Calculated properties

Crystal; Symmetry; observed; Method; Volume per atom [Å3/atom]
GaAsP₂S₆; No. 146; -; r2SCAN+rVV10; 22.6
Ti; No. 225; Ti (P63/mmc): volume 17.66 Å³/atom (diffraction); DFT-LDA; 16.1
Cs₄LiAgV₂O₈; No. 8; -; DFT (PBEsol); 19.3
InGaPSb; No. 160; -; PET-OMAD-S (machine-learned potential); 26.9